DFT results

At the r²SCAN level, SrMg₂ in Fd3̄m (remark: doubtful: it includes the strain energy of another functional's geometry) shows a formation energy of -0.1 eV per atom. Experimentally, SrMg2 (MgZn2 type (C14), P63/mmc) has a formation enthalpy of -21.3 kJ/mol (298 K).
At the SCAN level, a sheet of TlI (+1.5% biaxial strain in its plane) shows an ionization energy of 5.6 eV.
At the GGA-PBEsol level, In5Al2PAs6 in Imm2 shows a volume of 26 Å³ per atom.
At the GGA-PBE level, Ge₂N₂O in Cmc2₁ shows a volume of 14 Å³ per atom. When it is measured, the volume is 13.68 Å³/atom (diffraction).
At the PBE+D3(BJ) level, WMoS₃Se in P3m1 shows a volume of 18 Å³ per atom.
According to r²SCAN, HfZrN in Pm (+1.5% biaxial strain in the (001) plane) has a density of states within about 0.4 eV of the Fermi level of 0.451 states/eV per atom, an energy relative to the unstrained cell of 6.345 meV/atom and a mean in-plane stress, positive in tension of 5.210 GPa.
At the MACE-MPA-0 (machine-learned potential) level, In₂GaAlO₆ in Cm shows a formation energy of -2.0 eV per atom.
According to rigid-ion Morse (force field), Sr₃ZnO₄ in Pm3̄m has a longitudinal speed of sound in a polycrystal of 5.244 km/s, a transverse speed of sound in a polycrystal of 2.975 km/s and an elastic Debye temperature of 393.7 K.
According to PBE+D3, rock-salt ZnO in Fm-3m has a volume of 10 Å³ per atom. Experimentally, ZnO (P63mc) has a volume of 11.90 Å³/atom (298 K, diffraction).
At the GGA-PBE level, Ag₃Au₅ in I4/mmm (+1% biaxial strain in the (110) plane) shows an energy relative to the unstrained cell of 1.031 meV/atom and a mean in-plane stress, positive in tension of 0.846 GPa.
At the GGA-PBEsol level, epsilon-iron monosilicide in P2₁3 (-1% biaxial strain in the (111) plane) shows a lattice constant a of 4.402 Å, a density of 6.536 g/cm³, a mean distance to the nearest neighbour of 2.261 Å, a shortest distance from Fe to its first shell of neighbours of 2.255 Å, a longest distance from Fe to its first shell of neighbours of 2.725 Å and a strain normal to the (111) plane of 0.597 %. Measurements on unstrained FeSi (P213) find a = 4.487 Å (single crystal, powder X-ray diffraction). Measurements on unstrained FeSi (cubic, P213) find a density of 6.09 g/cm³ (theoretical density).
According to PET-OMat-S (machine-learned potential), CuMn₄O₈ in R3̄m (remark: without LO-TO splitting) has a highest zone-center phonon of 567 cm⁻¹.
According to GGA-PBEsol, TaSiC₂ in P3m1 (on the lattice of TiSiC2) has a mean distance to the nearest neighbour of 1.902 Å and a mean distance from the Ta site to its 4 nearest neighbours of 2.027 Å.
At the r²SCAN level, Y₂Sc₅N₇ in R3̄m (-1.5% biaxial strain in the (0001) plane) shows an energy relative to the unstrained cell of 8.536 meV/atom and a mean in-plane stress, positive in tension of -7.204 GPa.
At the GGA-PBE level, Ti₁₂BCSi₄ in P6̄2m shows a volume of 14 Å³ per atom.
At the MACE-MPA-0 (machine-learned potential) level, FeCo3B4 in Cm shows a formation energy of -0.3 eV per atom.